DFT results

Sc₄NiCuS₈ [F-43m] was studied in DFT-r2SCAN, where its mean atomic volume equals 20 Å³/atom. Within DFT-r2SCAN, TaTiC₂ [I4₁/amd] is found to have a mean atomic volume of 11 Å³/atom. RbAsS₆ [Pmn2₁] was studied in r2SCAN+rVV10, where its mean atomic volume equals 27 Å³/atom. PtIr₂Zr [P4/mmm] was studied in DFT-r2SCAN, where its mean atomic volume equals 16 Å³/atom. Re2AlB2 [Cmmm] was studied in DFT-r2SCAN, where its mean atomic volume equals 11 Å³/atom. Within DFT-r2SCAN, PbVNi₂ [Pmmn] is found to have a mean atomic volume of 17 Å³/atom. Within DFT-r2SCAN, LiAu5 [P6/mmm] is found to have a mean atomic volume of 20 Å³/atom. Within DFT-r2SCAN, ZrGeSi [Cmcm] is found to have a mean atomic volume of 18 Å³/atom. Within r2SCAN+rVV10, HfVO4F [P4/n] is found to have a mean atomic volume of 13 Å³/atom. MnCo10B3 [Fm-3m] was studied in DFT-r2SCAN, where its mean atomic volume equals 10 Å³/atom. Pd₃Ca [P6₃/mmc] was studied in DFT-r2SCAN, where its mean atomic volume equals 17 Å³/atom. Within DFT-r2SCAN, WLaCaLiO₆ [Pc] is found to have a mean atomic volume of 12 Å³/atom. Within r2SCAN+rVV10, K2SrTh4Mg6P6N4S [I4/mmm] is found to have a mean atomic volume of 21 Å³/atom. Within DFT-r2SCAN, WScYN₄ [Pnma] is found to have a mean atomic volume of 14 Å³/atom. Ag2Bi2SeS3 [Imm2] was studied in r2SCAN+rVV10, where its mean atomic volume equals 23 Å³/atom. full-Heusler SnTiFe₂ was studied in DFT-r2SCAN, where its mean atomic volume equals 14 Å³/atom. In the lab, it shows a volume of 13.96 Å³/atom (diffraction). OsRa₂O₆ [Fm-3m] was studied in DFT-r2SCAN, where its mean atomic volume equals 16 Å³/atom. Within r2SCAN+rVV10, Mg(OH)F [P-3m1] is found to have a mean atomic volume of 9 Å³/atom. When Mg(OH)F (Pnma) is measured, the volume is 9.10 Å³/atom (diffraction). Within r2SCAN+rVV10, Mg3Te2Se [Cc] is found to have a mean atomic volume of 31 Å³/atom. Al₃Ga₅PdO₁₄ [P1] was studied in DFT-r2SCAN, where its mean atomic volume equals 9 Å³/atom. Within r2SCAN+rVV10, Ga3SbAs2 [Imm2] is found to have a mean atomic volume of 24 Å³/atom. Within DFT-r2SCAN, Ti₂Hf₅N₈ [Immm] is found to have a mean atomic volume of 12 Å³/atom. Be₂NdBN₃H [P-62c] was studied in DFT-r2SCAN, where its mean atomic volume equals 10 Å³/atom. GaNi₃Y₂ [P6₃/mmc] was studied in DFT-r2SCAN, where its mean atomic volume equals 16 Å³/atom.